Simulation summary

With PBE+U, we obtain for K₄CuFeF₈ (space group P4/mmm, tetragonal) a lattice constant a of 4.195 Å and a lattice constant c of 13.06 Å.
With PBE, we obtain for NbWCO (space group P3m1, trigonal) a density of 9.832 g/cm³, a mean distance to the nearest neighbour of 2.038 Å, a lattice constant a of 3.045 Å, a lattice constant c of 6.409 Å and a mean distance from the Nb site to its 4 nearest neighbours of 2.136 Å.
Calculations on a sheet of Ga2TeSe (+3% biaxial strain in its plane) with PBEsol (remark: doubtful) yield an electron affinity of 4.6 eV.
With PBE, we obtain for Pb₂HfGeN₄ (space group Cm, monoclinic) (uniaxially strained by +3% along [100], zero transverse strain) a hole mass (harmonic mean over directions) of 0.928 m_e, an energy relative to the unstrained cell of 6.825 meV/atom and a uniaxial stress, positive in tension of 4.380 GPa.
With PBE, we obtain for Be3NBi (space group Pmmm) a volume of 13 Å³ per atom.
With PBEsol, we obtain for ThSi (space group Pm-3m, cubic) a density of states within about 0.2 eV of the Fermi level of 1.431 states/eV per atom, a mean Fermi velocity of 3.752 10⁵ m/s and an energy relative to the Pnma structure of 299.7 meV/atom.
In the lab, NbS2 (rhombohedral, R3m) at ambient pressure shows a density of 4.4 g/cm³ (298 K). With PBE+D3(BJ), we obtain for NbS₂ (space group Pa-3, cubic) (pressure: 8 GPa) a density of 5.045 g/cm³, a mean distance to the nearest neighbour of 2.429 Å and a shortest distance from Nb to another atom of 2.429 Å.
Calculations on Ge₆SeTe₅ (space group Cm, monoclinic) ((001) plane strained biaxially by -2%) with r2SCAN yield a computed band gap of 0.4 eV.
Calculations on Hf2Ta (space group P-3m1) (at 1 GPa) with r2SCAN yield a density of states within about 0.2 eV of the Fermi level of 1.197 states/eV per atom.
Calculations on Rb₂EuBe₂F₈ (space group R-3m, rhombohedral) with PBE+U yield a largest spin moment on one atom of 6.740 μB.
Calculations on C14 Laves phase TiFe₂ (-2.4% biaxial (0001) strain at constant perpendicular cell length) with LDA yield a density of states within about 0.4 eV of the Fermi level of 1.271 states/eV per atom, an energy relative to the unstrained cell of 25.01 meV/atom, a mean in-plane stress, positive in tension of -14.97 GPa and a spin polarisation near the Fermi level of -0.53 %.
Measurements on unstrained RbI (rocksalt, Fm-3m) find a band gap of 6.1 eV. Calculations on B2 RbI ((001) plane strained biaxially by -2%) with PBEsol yield a computed band gap of 3.5 eV.
Experimentally, ZnV2O4 (I41/amd) has an ordered moment of 0.65 μB (for V, 1.8 K, neutron powder diffraction). With PBE, we obtain for tetragonal ZnV₂O₄ a density of states within about 0.4 eV of the Fermi level of 0.625 states/eV per atom and a largest spin moment on one atom of 1.340 μB.
With rVV10, we obtain for Cd₂FeClBr₅ (space group P3m1, trigonal) (-2.25% biaxial (0001) strain at constant perpendicular cell length) a magnetic moment of 0.4 μB per atom.
With PBEsol, we obtain for HfVN2 (space group P-6m2) (-1.2% biaxial strain in the (0001) plane) a strain normal to the (0001) plane of 0.615 %.
Calculations on ordered AlP₀.₅As₀.₂₅Sb₀.₂₅ (space group P-42m, tetragonal) with PBEsol yield a volume of 23 Å³ per atom.
Calculations on Ge₂BiSbS₅ (space group R3m, rhombohedral) with vdW-DF-cx yield a volume of 23 Å³ per atom.
Calculations on Ba2CdGeO5 (space group Pmm2) (at 3 GPa) with revPBE yield a volume of 17 Å³ per atom.
With MACE-MPA-0 (machine-learned potential), we obtain for PbSn₄S₅ (space group I4/mmm, tetragonal) (uniaxial strain ∥ [001]: +2%) an energy relative to the unstrained cell of 3.067 meV/atom and a uniaxial stress, positive in tension of 1.786 GPa.
With PBEsol, we obtain for La₂RuAlO₆ (space group P4/mmm, tetragonal) a formation energy of -2.8 eV per atom.
Calculations on ordered GaP₀.₅As₀.₅ (space group Pmn2₁, orthorhombic) ((001) plane strained biaxially by +1%) with PBEsol (remark: doubtful) yield a static dielectric constant of 14.
With PET-MAD-S 1.6 (machine-learned potential), we obtain for ordered Ba₀.₅Sr₀.₅FCl (space group Imma, orthorhombic) (uniaxial strain ∥ [010]: -1%) an energy relative to the unstrained cell of 0.392 meV/atom and a uniaxial stress, positive in tension of -0.588 GPa.
With LDA, we obtain for PbCdSn₂S₄ (space group C2/m, monoclinic) ((100) plane strained biaxially by -0.75%) a volume of 23 Å³ per atom.
With PBEsol, we obtain for Pb₃Ti₂SnO₉ (space group P4mm, tetragonal) ((100) plane strained biaxially by +1%) an energy relative to the unstrained cell of 1.151 meV/atom and a mean in-plane stress, positive in tension of 1.673 GPa.